Simulation summary

Formula, Symmetry, Case, Functional, Remark, Result, experimental value
monoclinic Sr6AuN, "C2/m, no. 12", -, DFT-LDA, -, formation energy -0.51 eV atom⁻¹, -
gamma-caesium lead triiodide, "Pnma, no. 62", (001) in-plane biaxial strain of -0.5%, HSE06 hybrid DFT, -, lowest zone-center optical phonon frequency (negative if imaginary) 14.80 1/cm, -
tetragonal In2AsN, "P4/mmm, no. 123", external pressure of 4 GPa, HSE06 hybrid DFT, without LO-TO splitting, highest Γ-point phonon frequency 275 1/cm, -
tetragonal MgScGe2, "P4/mmm, no. 123", -, AM05, doubtful, mean carrier speed at the Fermi energy 6.842 10⁵ m/s, -
WMoRuCo, Pmm2, -, DFT (PBEsol), -, compression modulus 301 GPa, -
cubic ScFe2In, "Fm-3m, no. 225", -, DFT (PBEsol), -, density of electronic states g(E) within roughly 0.2 eV on either side of the Fermi level 1.743 states/eV per atom; mean carrier speed at the Fermi energy 1.840 10⁵ m/s; spin polarisation of the electronic states near the Fermi level -60.73 %; largest on-site spin moment 1.922 μ_B; Hill-averaged shear modulus GH 31.87 GPa; E_VRH 28.54 GPa, -
tetragonal TiV2Cr, "P4/mmm, no. 123", -, r2SCAN meta-GGA, without LO-TO splitting, highest Γ-point phonon frequency 284 1/cm, -
monoclinic CdMgZnSSe2, "Cc, no. 9", +1.5% [010] uniaxial strain, DD-r2SCANH, -, calculated E_gap 3.24 eV, -
trigonal Li3CeBi2, "P-3m1, no. 164", "+1.5% biaxial strain in (10-10), no Poisson relaxation", r2SCAN meta-GGA, -, largest on-site spin moment 1.062 μ_B; strain-induced change in total energy 3.243 meV atom⁻¹; half-trace of the in-plane stress tensor (compression negative) 1.383 GPa, -
monoclinic AuCuGa2TeSe3, "Cm, no. 8", -, HISS, -, calculated E_gap 0.80 eV, -
Hf2GaO, R3m, -, r2SCAN meta-GGA, -, density of electronic states g(E) within roughly 0.2 eV on either side of the Fermi level 0.680 states/eV per atom; mean carrier speed at the Fermi energy 2.797 10⁵ m/s, -
tetragonal ordered Mg0.6Zn0.4Te, "I-4m2, no. 119", -, HSE06 hybrid DFT, -, calculated direct band gap 2.632 eV, -
monoclinic Sr2MgAlIn2, "Cm, no. 8", +2.25% [010] uniaxial strain, HSE06 hybrid DFT, -, mean atomic volume 29.3 Å³ per atom, -
monoclinic NbV2Al3, "C2/m, no. 12", -, HSE06 hybrid DFT, -, longitudinal sound velocity vl (polycrystalline) 6.811 km s⁻¹; vt (polycrystal) 3.478 km s⁻¹; Debye characteristic temperature from elastic data 471.8 K, -
hexagonal YNi3Cu2, "P6/mmm, no. 191", -, BEEF-vdW, -, density of electronic states g(E) within roughly 0.2 eV on either side of the Fermi level 0.697 states/eV per atom, -
trigonal InGeSbS, "P3m1, no. 156", -, r2SCAN+D3(BJ), -, formation energy -0.31 eV atom⁻¹, -
HfThCl8, I-4m2, -, PBE0+SOC, -, calculated E_gap 5.31 eV, -
hexagonal niobium(II) sulfide, "P-6m2, no. 187", (10-10) in-plane biaxial strain of -1%, r2SCAN+rVV10, -, density of electronic states g(E) within roughly 0.2 eV on either side of the Fermi level 0.583 states/eV per atom; mean carrier speed at the Fermi energy 5.856 10⁵ m/s; strain-induced change in total energy 3.742 meV atom⁻¹; half-trace of the in-plane stress tensor (compression negative) -3.795 GPa, -
tetragonal tantalum monophosphide, "I41md, no. 109", -2.4% [001] uniaxial strain, revTPSS, -, strain-induced change in total energy 6.740 meV atom⁻¹; uniaxial tensile stress (negative in compression) -5.882 GPa, -
WNi4, I4/m, -, BEEF-vdW, -, formation energy -0.09 eV atom⁻¹, -
ottemannite (ditin trisulfide), -, +0.5% [010] uniaxial strain, HSE06 hybrid DFT, -, calculated direct band gap 1.696 eV; strain-induced change in total energy 0.147 meV atom⁻¹; uniaxial tensile stress (negative in compression) 0.359 GPa, -
tetragonal Pb3SnSeTe3, "P4/mmm, no. 123", (001) in-plane biaxial strain of +1%, optB88-vdW, -, strain-induced change in total energy 2.395 meV atom⁻¹; half-trace of the in-plane stress tensor (compression negative) 1.078 GPa, -
rhombohedral rubidium niobate, "R3m, no. 160", -, SevenNet-l3i5 (machine-learned potential), -, mean atomic volume 14.4 Å³ per atom, RbNbO3 (P-1): volume = 17.27 Å³/atom (diffraction)
trigonal Ba3SrNb2O9, "P-3m1, no. 164", -, HSE06 hybrid DFT, -, calculated direct band gap 4.504 eV, -
trigonal BiGaSO6, "P312, no. 149", -, optB86b-vdW, -, harmonic average of the effective mass of holes over crystal directions 0.648 m_0, -
Na2ScBO4, I-4, -, DFT (PBEsol), -, Debye characteristic temperature from elastic data 499.4 K, -
Cd3MgSe2Te2, P3m1, -, GLLB-SC, -, harmonic average of the effective mass of holes over crystal directions 0.335 m_0, -
orthorhombic Cr4N, "Cmmm, no. 65", -, mBEEF, -, calculated E_gap 0.00 eV, -
NbTi3Sb2P2, P3m1, -, r2SCAN meta-GGA, -, density of electronic states g(E) within roughly 0.2 eV on either side of the Fermi level 0.407 states/eV per atom, -
orthorhombic TaW3Mo4, "Pmmm, no. 47", -, LAK, -, density of electronic states g(E) within roughly 0.2 eV on either side of the Fermi level 0.456 states/eV per atom, -
tetragonal Sr4GeS5, "I4, no. 79", external pressure of 2 GPa, optB88-vdW, -, calculated E_gap 2.56 eV, -
cubic YPdAs, "F-43m, no. 216", -, TM, -, mean atomic volume 20.9 Å³ per atom, -